Calculated properties

corundum-type Rh2O3, (10-10) in-plane biaxial strain of +1.5%, no out-of-plane cell relaxation / GGA-PBEsol / hole mass (harmonic mean over directions) 2.169 m_e / mean in-plane stress, positive in tension 7.446 GPa
HfTi2Se6 (hafnium titanium selenide), ultrathin sheet, +2.4% in-plane uniaxial strain perpendicular to the shortest lattice vector / GGA-PBEsol / energy relative to the unstrained cell 3.818 meV/atom / uniaxial stress, positive in tension 1.531 N/m
NiFe2 in I4/mmm / GGA-PBE / magnetic moment 1.89 μB/atom
Co-Fe compound CoFe in R-3m, #166, under uniaxial strain of +0.75% in the [0001] direction / MEAM (force field) / volume 11.6 Å³/atom [lab value: unstrained CoFe (Pm-3m): volume 11.66 Å³/atom (diffraction)]
Ta-Nb-Ru-Pt compound TaNbRu5Pt in Pmm2, #25, ε_biax = -3% in the (001) plane / GGA-PBE / longest distance from Ru to its first shell of neighbours 2.796 Å / strain normal to the (001) plane 3.456 %
Pd-Pt-Sn compound PdPtSn8 in C222, #21 / r²SCAN / lattice constant a 6.473 Å / lattice constant b 11.60 Å / lattice constant c 6.423 Å / density 8.614 g/cm³ / mean distance to the nearest neighbour 2.798 Å / shortest distance from Pd to its first shell of neighbours 2.796 Å
B1 MgTe / PET-OMat-S+D3(BJ) (machine-learned potential) / energy relative to the wurtzite structure -35.91 meV/atom
ScPtSn2 in P4/mmm / WC (remark: doubtful) / mean Fermi velocity 6.057 10⁵ m/s
NaAgSe (sodium silver selenide) in P4/nmm, #129, ε_biax = +0.75% in the (001) plane / DFT-LDA / strain normal to the (001) plane -0.686 %
InGaAl2N4 in P3m1, +3% uniaxial strain along [0001] / GGA-PBE / energy relative to the unstrained cell 10.33 meV/atom / uniaxial stress, positive in tension 9.200 GPa
WMoTe4 (tungsten molybdenum telluride) in P-6m2, #187, ε_biax = +1% in the (0001) plane / rev-vdW-DF2 / volume 25.8 Å³/atom
WMoO6 (tungsten molybdenum oxide) in P2_1/m, #11, (001) in-plane biaxial strain of +1.5%, no out-of-plane cell relaxation / rev-vdW-DF2 / energy relative to the unstrained cell 5.021 meV/atom / mean in-plane stress, positive in tension 4.467 GPa